HSE06 predicts that rhombohedral SrLi2Na2P2 in R-3m, rhombohedral has a theoretical largest gap near EF of 1.779 eV and a theoretical ε(lowest unoccupied) − ε(highest occupied) of 1.779 eV.
SCAN+rVV10 gives a neutral Mg antisite on the La site in rhombohedral La2MgGeO6 in R-3, rhombohedral (30-atom supercell) a theoretical largest gap near EF of 4.769 eV and a theoretical ε(lowest unoccupied) − ε(highest occupied) of 0.000 eV.
GW (G0W0@PBEsol) gives a neutral S vacancy (site 6 of 8) in monoclinic ordered Mg0.25Cd0.625Zn0.125S in Cm, monoclinic (32-atom supercell) a theoretical largest gap near EF of 2.464 eV and a theoretical ε(lowest unoccupied) − ε(highest occupied) of 2.464 eV.
optB86b-vdW gives Ba-site Sr in orthorhombic SnBaO3 in Imma, orthorhombic (substitution level 1/6) a theoretical largest gap near EF of 1.294 eV and a theoretical ε(lowest unoccupied) − ε(highest occupied) of 1.294 eV. In experiments on SnBaO3 (cubic), the band gap is 2.95 eV (single crystal, indirect, undoped, optical absorption).
HSE06 gives a neutral Br vacancy (3-fold site) in monoclinic SrClBr in Pm, monoclinic (24-atom supercell) a theoretical largest gap near EF of 4.133 eV, a theoretical ε(lowest unoccupied) − ε(highest occupied) of 0.938 eV, a total spin magnetic moment of the cell of 1 Bohr magnetons and a maximum site-projected spin moment of 0.036 Bohr magnetons.
GW (G0W0@r²SCAN) predicts that tialite (TiAl2O5) has a theoretical largest gap near EF of 5.639 eV and a theoretical ε(lowest unoccupied) − ε(highest occupied) of 5.639 eV.
HSE06+D3(BJ) gives orthorhombic P in Amm2, orthorhombic a theoretical largest gap near EF of 0.955 eV and a theoretical ε(lowest unoccupied) − ε(highest occupied) of 0.955 eV. Measurements on P (orthorhombic black phosphorus (A17), Cmce) find a band gap of 0.35 eV.
LDA gives F-site Br (next to 1 Mg and 2 Mn) in monoclinic MnMgF4 in P21/c, monoclinic (substitution level 1/24) a theoretical largest gap near EF of 2.446 eV and a theoretical ε(lowest unoccupied) − ε(highest occupied) of 2.446 eV.
HSE06 gives Pb4SSe3 in P21/m a theoretical largest gap near EF of 0.785 eV and a theoretical ε(lowest unoccupied) − ε(highest occupied) of 0.785 eV.
HSE06 gives P-site Sb (site 4 of 8) in rhombohedral ordered In0.75Ga0.25P in R3m, rhombohedral (substitution level 1/24) a theoretical largest gap near EF of 0.974 eV and a theoretical ε(lowest unoccupied) − ε(highest occupied) of 0.974 eV. In the lab, In0.75Ga0.25P (P63mc) shows a band gap of 1.6 eV (nanostructure, 10 K, photoluminescence assigned to band-to-band emission).
HSE06 gives orthorhombic CuPtPS2 in Cmc21, orthorhombic a theoretical largest gap near EF of 0.813 eV and a theoretical ε(lowest unoccupied) − ε(highest occupied) of 0.813 eV.
HSE06 predicts that Cu substituting for Si (site 5 of 8) in 24R-SiC in R3m (3.12% Cu) (remark: doubtful: the run may have ended in a false, metastable or unconverged electronic or spin state) has a theoretical largest gap near EF of 1.230 eV, a theoretical ε(lowest unoccupied) − ε(highest occupied) of 0.000 eV, a total spin magnetic moment of the cell of 0.500 Bohr magnetons and a maximum site-projected spin moment of 0.129 Bohr magnetons. As measured, undoped SiC (24-layer polytype, R3m) has a band gap of 2.73 eV (optical).
ωB97X predicts that wurtzite-stannite Cu2MgSiS4 has a theoretical largest gap near EF of 7.858 eV and a theoretical ε(lowest unoccupied) − ε(highest occupied) of 7.858 eV. Experiment gives it a band gap of 3.2 eV (orthorhombic).
r2SCAN predicts that Mg-site Al in tetragonal ordered Mg0.2Cd0.4Hg0.4S in I-4m2, tetragonal (substitution level 1/5) has a theoretical largest gap near EF of 1.090 eV and a theoretical ε(lowest unoccupied) − ε(highest occupied) of 0.000 eV.
PBEsol predicts that Al-site Ag in chalcopyrite AlCuTe2 (6.25% Ag substitution) has a theoretical largest gap near EF of 1.033 eV and a theoretical ε(lowest unoccupied) − ε(highest occupied) of 0.000 eV. When undoped AlCuTe2 (I-42d) is measured, the band gap is 2.06 eV (approximate).
r²SCAN+rVV10 predicts that O-site Br (next to 1 Fe) in orthorhombic FeNaK2O3 in Cmme, orthorhombic (substitution level 1/12) has a theoretical largest gap near EF of 1.505 eV and a theoretical ε(lowest unoccupied) − ε(highest occupied) of 1.505 eV.